First-principles data

When rhombohedral lithium superoxide (R-3m, #166) is calculated with r²SCAN+rVV10, the ΔHf is -1.04 eV per atom.

We ran r2SCAN on trigonal NiMnAs2 (P-3m1, #164) and found that its ΔHf is -0.35 eV per atom.

When tetragonal Y3LaS4 (I4/mmm, #139) is calculated with r2SCAN, the ΔHf is -2.27 eV per atom.

We ran r²SCAN+U on orthorhombic NbMnSbO6 (Cmmm, #65) and found that its ΔHf is -2.31 eV per atom.

When orthorhombic NiRbO2 (Ima2, #46) is calculated with r²SCAN+U, the ΔHf is -1.17 eV per atom.

When AlV2S4 (I-4m2) is calculated with r2SCAN, the ΔHf is -1.28 eV per atom.

When tetragonal YLu3Li4O8 (P-4m2, #115) is calculated with r2SCAN, the ΔHf is -3.17 eV per atom.

We ran r2SCAN on Sr5CuF12 (Amm2) and found that its ΔHf is -3.80 eV per atom.

When tetragonal NiLiH2 (P4/mmm, #123) is calculated with r2SCAN, the ΔHf is -0.24 eV per atom.

We ran r2SCAN on monoclinic RhNi5Co (Cm, #8) and found that its ΔHf is 0.00 eV per atom.

We ran r2SCAN on monoclinic EuSiN2 (P21/c, #14) and found that its ΔHf is -1.38 eV per atom.

When rhombohedral CoNiO3 (R3, #146) is calculated with HSE06, the ΔHf is -1.13 eV per atom.

When rhombohedral VCrO3 (R3c, #161) is calculated with r²SCAN+U, the ΔHf is -2.44 eV per atom.

We ran r²SCAN+rVV10 on monoclinic CrBa2KTe5 (P21/m, #11) and found that its ΔHf is -1.27 eV per atom.

We ran PBE on triclinic strontium tetraborate (P1, #1) and found that its ΔHf is -2.58 eV per atom. Experiment gives SrB4O7 (orthorhombic, Pmn21) a formation enthalpy of -3332.6 kJ/mol (298 K).

We ran PBE on monoclinic Ag3RbSe2 (C2/m, #12) and found that its ΔHf is -0.43 eV per atom.

When rhombohedral Al3ZnLa2 (R-3m, #166) is calculated with r2SCAN, the ΔHf is -0.50 eV per atom.

When YAu2 (Imma) (no spin) is calculated with PBE, the ΔHf is -0.79 eV per atom. Experiment gives YAu2 (I4/mmm) a formation enthalpy of -253.8 kJ/mol (high-temperature direct synthesis calorimetry).

When hexagonal AgTlS (P63/mmc, #194) is calculated with r2SCAN, the ΔHf is -0.28 eV per atom. In the lab, AgTlS (Pnma) shows a formation enthalpy of -72.91 kJ/mol (298 K, EMF).

When monoclinic CrAl2GaO6 (Cm, #8) is calculated with r²SCAN+U, the ΔHf is -2.77 eV per atom.

We ran r2SCAN on β-cobalt hydroxychloride and found that its ΔHf is -1.11 eV per atom.

When orthorhombic FeLi3H5 (Imm2, #44) is calculated with r2SCAN, the ΔHf is -0.31 eV per atom.

When Zr3N3SeCl (R-3m) is calculated with r²SCAN+rVV10, the ΔHf is -2.04 eV per atom.

We ran PBE on tetragonal PdTa3S (P4/nmm, #129) and found that its ΔHf is -0.48 eV per atom.

We ran r2SCAN on orthorhombic MnLiTe2 (Pna21, #33) and found that its ΔHf is -0.61 eV per atom.

We ran r²SCAN+D4 on triclinic PH3BrCl3 (P1, #1) (NM calculation) and found that its ΔHf is -0.38 eV per atom.

We ran r2SCAN on hexagonal Os3Mn3SiAs2 (P-62m, #189) and found that its ΔHf is -0.28 eV per atom.

We ran r²SCAN0 on Ba2MgF6 (Fm-3m) and found that its ΔHf is -4.11 eV per atom.

We ran r2SCAN on tetragonal Al2CoThGe (I4mm, #107) and found that its ΔHf is -0.60 eV per atom.

We ran r²SCAN+D4 on monoclinic ordered Au3Se0.5S1.5 (P2, #3) and found that its ΔHf is -0.04 eV per atom.

When monoclinic MgSiO4H2 (Pm, #6) is calculated with r²SCAN+rVV10, the ΔHf is -2.25 eV per atom.

When monoclinic TaCuFr2S4 (C2, #5) is calculated with r²SCAN+rVV10, the ΔHf is -1.28 eV per atom.